Calculations on AlBa2 (I4/mmm, No. 139) with PET-MAD-S 1.6 (machine-learned potential) yield a bulk modulus of 11 GPa.
With vdW-DF-cx, we obtain for ordered Ge0.5Sn0.5S0.5Se0.5 (Cm, No. 8) a volume of 23.7 Å³/atom.
With DFT (PBEsol), we obtain for Ga2AlNAs2 (Imm2, No. 44) (uniaxial [100] strain of +2.25%) an energy relative to the unstrained cell of 4.029 meV/atom and a uniaxial stress, positive in tension of 3.206 GPa.
With DFT (PBEsol), we obtain for ZrTaSi (I4/mmm) (+1.5% shear strain between [001] and [100]) (remark: without LO-TO splitting) a top optical phonon of 355 cm-1.
Calculations on ZrTi2CuN (P4/mmm) with DFT (PBEsol) yield a bulk modulus of 174 GPa.
With DFT (PBEsol), we obtain for Rb2KInBr4 (P2/m) (+2% uniaxial strain along [001]) a volume of 37.6 Å³/atom.
With DFT (r2SCAN), we obtain for AlGa5P6 (P3m1, No. 156) (remark: without LO-TO splitting) a top optical phonon of 459 cm-1.
With rSCAN, we obtain for Co2VTaSb2 (P-4m2, No. 115) (remark: doubtful: it includes the strain energy of another functional's geometry) an energy of formation of -0.22 eV/atom.
With r2SCAN+rVV10, we obtain for CoC2N2S2 (P-1, No. 2) a volume of 15.2 Å³/atom. In experiments on CoC2N2S2 (C2/m), the volume is 16.55 Å³/atom (2 K, diffraction).
With hybrid DFT (HSE06), we obtain for Pb2SSe (I41/amd) (at 2 GPa) a lowest optical phonon at the zone centre (negative if imaginary) of 27.33 cm⁻¹.
Calculations on ZrMn2O6 (P-31m) (on the lattice of TiMn2O6) with DFT (r2SCAN) yield a lowest optical phonon at the zone centre (negative if imaginary) of 170.0 cm⁻¹.
With SCAN, we obtain for Al2PtNb (P4/mmm, No. 123) (uniaxial [001] strain of -1.5%) (remark: doubtful: it relaxed to a cell whose proportions differ from the given one's by over 8%) a density of states within about 0.2 eV of the Fermi level of 0.401 states/eV per atom, a mean Fermi velocity of 5.886 10⁵ m/s, an energy relative to the unstrained cell of 1.488 meV/atom and a uniaxial stress, positive in tension of -1.957 GPa.
With DFT (r2SCAN), we obtain for AuCs5O2S (P4/mmm, No. 123) a lowest optical phonon at the zone centre (negative if imaginary) of 22.43 cm⁻¹.
With hybrid DFT (HSE06), we obtain for VTi3C2N2 (R-3m, No. 166) a calculated band gap of 0.00 eV.
Calculations on CuSc6P2 (P-62m, No. 189) with r2SCAN+D3(BJ)-ATM yield a volume of 18.9 Å³/atom.
Calculations on BaCaGe2O6 (Fm-3m) with DFT (PBEsol) (remark: without LO-TO splitting) yield a top optical phonon of 762 cm-1.
With r2SCAN+SOC, we obtain for RhAgW2 (Pmm2, No. 25) an energy of formation of 0.36 eV/atom.
Calculations on In2Ga3S2 (R-3m, No. 166) with hybrid DFT (HSE06) yield a density of states within about 0.2 eV of the Fermi level of 0.267 states/eV per atom.
With PET-MAD-S 1.6 (machine-learned potential), we obtain for GaZn2Ag (R3m, No. 160) (remark: without LO-TO splitting) a top optical phonon of 209 cm-1.
With hybrid DFT (HSE06), we obtain for Ca2PF (Pmmn, No. 59) a calculated band gap of 1.90 eV.
With hybrid DFT (HSE06), we obtain for ordered PbS0.4Te0.6 (C2/m, No. 12) a volume of 31.1 Å³/atom.
Calculations on Zn2PtHf (F-43m, No. 216) with hybrid DFT (HSE06) yield an elastic constant C44 of 67.78 GPa and a Poisson's ratio (Hill average) of 0.402.
Calculations on BaCa2Zn3O3S3 (R3) with DFT (r2SCAN) yield an energy of formation of -2.05 eV/atom.
With DFT (r2SCAN), we obtain for SrMgAg2Zn2 (P-3m1) a lattice constant a of 4.540 Å, a lattice constant c of 7.286 Å, a density of 5.852 g/cm³ and a mean distance to the nearest neighbour of 2.814 Å.